BeZnSe2 (P-4m2) | PBEsol | cell volume per atom: 19.5 Å3/atom
Cu2Sn (Fm-3m) | PET-OMat-S (machine-learned potential) | cell volume per atom: 18.5 Å3/atom
Er3InO (Pm-3m) | mBEEF | cell volume per atom: 21.9 Å3/atom
SrAgGaGe2 (I-4m2) | HSE06 | cell volume per atom: 21.9 Å3/atom
CsHS (P21/m) | PET-OMat-S+D3(BJ) (machine-learned potential) | cell volume per atom: 30.0 Å3/atom
Al2Ga3Sb2As3 (Cm) | r2SCAN | cell volume per atom: 25.1 Å3/atom
Hf2AgNi3Al2 (P-4m2) | HISS+SOC | cell volume per atom: 14.7 Å3/atom
wurtzite zinc oxide (P6_3mc), under biaxial strain of +0.8% in the (10-10) plane | Tersoff (force field) | cell volume per atom: 11.9 Å3/atom [experiment: unstrained ZnO (P63mc): volume = 11.90 Å³/atom (298 K, diffraction)]
AgGaP2Se4S2 (C2) | LDA | cell volume per atom: 21.3 Å3/atom
In3GaSb4 (R-3m) | HISS | cell volume per atom: 26.6 Å3/atom
Mg3RhCu2 (P-3m1) | AM05 | cell volume per atom: 14.8 Å3/atom
Pb2CuO2F2 (I4/mmm) | HSE06 | cell volume per atom: 14.7 Å3/atom
V2AuC (R3m) | PBEsol | cell volume per atom: 12.1 Å3/atom
Ga4P2AsSb (Pmm2) | SCAN | cell volume per atom: 22.7 Å3/atom
AuBiS2 (R-3m) | LDA | cell volume per atom: 27.5 Å3/atom
TaNbMo2P4 (Amm2) | HSE06 | cell volume per atom: 14.8 Å3/atom
PdTl2Cl6 (Fm-3m) | BLYP | cell volume per atom: 30.2 Å3/atom
Ta2ZrSi2C5 (P3m1) | OFR2 | cell volume per atom: 13.0 Å3/atom
baddeleyite titanium dioxide | PET-OMAD-S (machine-learned potential) | cell volume per atom: 9.5 Å3/atom [experiment: volume = 8.68 Å³/atom (diffraction)]
NiAgTe (F-43m) | PBEsol | cell volume per atom: 18.4 Å3/atom
GeAsSe (Pnna), -1.5% biaxial strain in the (001) plane | r2SCAN+D3(BJ) | cell volume per atom: 25.2 Å3/atom [experiment: unstrained GeAsSe (Pnna): volume = 24.94 Å³/atom (diffraction)]
In3Al2Sb2As3 (R3m), +1% uniaxial strain along [1-100] | r2SCAN0+SOC | cell volume per atom: 28.3 Å3/atom
Sr2CdAsSb (Cmc2_1), under biaxial strain of +1% in the (010) plane | PBEsol | cell volume per atom: 30.7 Å3/atom
K2AuBr4 (P4/mmm) | r2SCAN | cell volume per atom: 34.3 Å3/atom
RuRh4Al5 (P4/mmm) | MS0 | cell volume per atom: 13.1 Å3/atom
BaCu2 (P6/mmm) | r2SCAN | cell volume per atom: 24.6 Å3/atom
Pt2AgGa (I4/mmm) | HSE03+SOC | cell volume per atom: 15.4 Å3/atom
Co2AlGe2 (P-3m1), under biaxial strain of +1% in the (0001) plane | HSE06 | cell volume per atom: 13.2 Å3/atom
GeSi7 (P3m1) | GFN1-xTB (tight binding) | cell volume per atom: 22.3 Å3/atom
MgCd4S5 (R3m), under biaxial strain of -3.6% in the (11-20) plane | vdW-DF2 | cell volume per atom: 26.1 Å3/atom
MgCd2S2Se (Imm2) | PBEsol+D3(BJ) | cell volume per atom: 24.4 Å3/atom
Ru2CoAl4 (R-3m), +2% uniaxial deformation along [11-20] | PBEsol | cell volume per atom: 14.2 Å3/atom